{"formula": "Sb2 Sc1 V2 Zr1", "sg": "I4mm, tetragonal", "xc": "PET-OMAD-S (machine-learned potential)", "heat of formation [eV atom⁻¹]": -0.52}
{"formula": "Rh2 Sc3", "sg": "P-3m1, trigonal", "xc": "HSE06 hybrid DFT", "remark": "doubtful: it includes the strain energy of another functional's geometry", "heat of formation [eV atom⁻¹]": -0.94}
{"formula": "Al1 Ga3 P2 Sb2", "sg": "Cmm2, orthorhombic", "xc": "rVV10+SOC", "heat of formation [eV atom⁻¹]": -0.24}
{"formula": "Al1 Cu1 Y1", "sg": "C2/m, monoclinic", "xc": "vdW-DF2", "heat of formation [eV atom⁻¹]": -0.47}
{"formula": "Nb1 Si2 Ti1", "sg": "Amm2, orthorhombic", "xc": "DFT (PBEsol)", "heat of formation [eV atom⁻¹]": -0.76}
{"formula": "Mo3 Ru1", "sg": "P2/m, monoclinic", "xc": "r²SCAN+SOC", "remark": "doubtful: it includes the strain energy of another functional's geometry", "heat of formation [eV atom⁻¹]": 0.12}
{"formula": "La1 N1 Rh1 Si1", "sg": "P4/nmm, tetragonal", "xc": "r²SCAN-L", "heat of formation [eV atom⁻¹]": -1.33}
{"formula": "As1 Li3 O4", "sg": "I-42m, tetragonal", "xc": "optB86b-vdW", "heat of formation [eV atom⁻¹]": -2.06, "experiment": "As1 Li3 O4 (Pmn21): formation enthalpy -1702 kJ/mol (298 K, Barin's thermochemical tables)"}
{"formula": "K1 Li1 Te1", "sg": "P-6m2, hexagonal", "xc": "RPA@r²SCAN", "remark": "doubtful: it includes the strain energy of another functional's geometry", "heat of formation [eV atom⁻¹]": -1.20}
{"formula": "Ag1 Pd5 Si1", "sg": "P4/mmm, tetragonal", "xc": "optB88-vdW", "heat of formation [eV atom⁻¹]": -0.31}
{"formula": "C1 S1 Sc2", "sg": "R-3m, rhombohedral", "xc": "DFT-LDA", "heat of formation [eV atom⁻¹]": -1.50}
{"formula": "Bi2 Na1 Rb1 Zn2", "sg": "P-3m1, trigonal", "xc": "r2SCAN meta-GGA", "heat of formation [eV atom⁻¹]": -0.33}
{"formula": "As1 Au2 S4 Sb1", "sg": "P1, triclinic", "xc": "DFT-LDA", "remark": "doubtful: it includes the strain energy of another functional's geometry", "heat of formation [eV atom⁻¹]": -0.10}
{"formula": "Mo2 Nb3 Ta1 W2", "sg": "I4mm, tetragonal", "xc": "r2SCAN meta-GGA", "heat of formation [eV atom⁻¹]": -0.10}
{"formula": "In3 Sc1 Se6", "sg": "R3, rhombohedral", "xc": "WC", "remark": "doubtful: it includes the strain energy of another functional's geometry", "heat of formation [eV atom⁻¹]": -0.76}
{"formula": "Rh2 Sc1 Zr1", "sg": "Fm-3m, cubic", "xc": "HSE06 hybrid DFT", "heat of formation [eV atom⁻¹]": -1.09}
{"formula": "Ca2 Cd1 O6 S1", "sg": "R-3, rhombohedral", "xc": "r2SCAN meta-GGA", "heat of formation [eV atom⁻¹]": -1.97}
{"formula": "C1 O1 Ta4", "sg": "C2/m, monoclinic", "xc": "DFT (PBEsol)", "heat of formation [eV atom⁻¹]": -0.85}
{"formula": "Ta2Nb4AsP5", "sg": "Cm", "xc": "SevenNet-0 (machine-learned potential)", "heat of formation [eV atom⁻¹]": -0.88}
{"formula": "C3 Ge1 Pb4", "sg": "I-42m, tetragonal", "xc": "HSE06 hybrid DFT", "remark": "doubtful: it includes the strain energy of another functional's geometry", "heat of formation [eV atom⁻¹]": 1.31}
{"formula": "Al2 N4 Sc1 Y1", "sg": "C2/m, monoclinic", "xc": "DFT (PBEsol)", "heat of formation [eV atom⁻¹]": -1.49}
{"formula": "Ti5Nb", "sg": "P-62m", "xc": "PET-OMAD-S (machine-learned potential)", "heat of formation [eV atom⁻¹]": 0.04}
{"formula": "Ge1 Si5", "sg": "Imm2, orthorhombic", "xc": "DFT (PBEsol)", "heat of formation [eV atom⁻¹]": 0.01}
{"formula": "B2 Ga2 O7 Sr1", "sg": "R32, rhombohedral", "xc": "DFT (PBEsol)", "heat of formation [eV atom⁻¹]": -2.38}